Simulation summary

- Pr4Cu3Bi8 (P-4m2), (112) surface: DFT-r2SCAN surface energy 0.71 J/m²
- B2 Hf2 Ru5 Ta1 (100) surface (P4/mbm): the study of adsorption in BEEF-vdW (on RPBE's structures) spread of the adsorption energy of H over BEEF-vdW's ensemble 0.05 eV
- S1 Sb2 Se2 (R3̄m), Ge-on-Sb substitution: the study of a defect (r2SCAN+rVV10, against HSE06's band edges) defect's formation energy in mid-gap, under the growth that favours it 0.19 eV
- B10 Fe1 Th2 (Pbam): DFT-r2SCAN volume 10.2 Å³ per atom [experiment: volume = 10.19 Å³/atom (diffraction)]
- Mo31 S64 Sn1 (P6̄m2): DFT-HSE06 calculated band gap 0.47 eV
- C1 N1 Ta4 (C2/m): DFT-r2SCAN volume 13.6 Å³ per atom
- Ca1 Ge1 Li2 O4 (I4̄2m): HSE06+D3 calculated band gap 6.41 eV
- Ge1 Ni1 Sb1 (Pbca): r2SCAN+rVV10 shear modulus 69 GPa, Young's modulus 172 GPa